Lattice constant c: calculated and measured

9R-ZnS (R3m)
- expt.: 28.08 Å (9R)
- calculated, r²SCAN: 28.07 Å
- calculated, PBE: 28.32 Å
- calculated, PBEsol: 27.91 Å

Cu3TeS3Cl (R3m)
- expt.: 10.387 Å (diffraction)
- calculated, PBEsol: 10.14 Å
- calculated, r²SCAN: 10.29 Å
- calculated, PBE: 10.33 Å

LaTiGe3 (P63/mmc)
- expt.: 5.915 Å (powder X-ray diffraction)
- calculated, r²SCAN: 5.946 Å
- calculated, PBE: 5.924 Å
- calculated, PBEsol: 5.835 Å

Ac2O3 (P-3m1)
- expt.: 6.3 Å (hexagonal)
- expt.: 6.29 Å (hexagonal La2O3 type, X-ray diffraction)
- calculated, PBEsol: 6.224 Å
- calculated, HSE06: 6.32 Å
- calculated, r²SCAN: 6.314 Å

Se (P3121)
- expt.: 4.949 Å (diffraction)
- calculated, LDA: 5.124 Å
- calculated, PBEsol: 5.128 Å
- calculated, PBE+D3(BJ): 5.133 Å

BaCeN2 (P63/mmc)
- expt.: 12.66 Å (X-ray and neutron powder diffraction)
- calculated, PBEsol: 12.48 Å
- calculated, HSE06: 12.61 Å

PrSeF (P4/nmm)
- expt.: 7.13 Å (PbFCl type)
- calculated, PBEsol: 7.115 Å

NaSmO2 (I41/amd)
- expt.: 10.64 Å (tetragonal α-LiFeO2 structure)
- calculated, PBEsol: 10.52 Å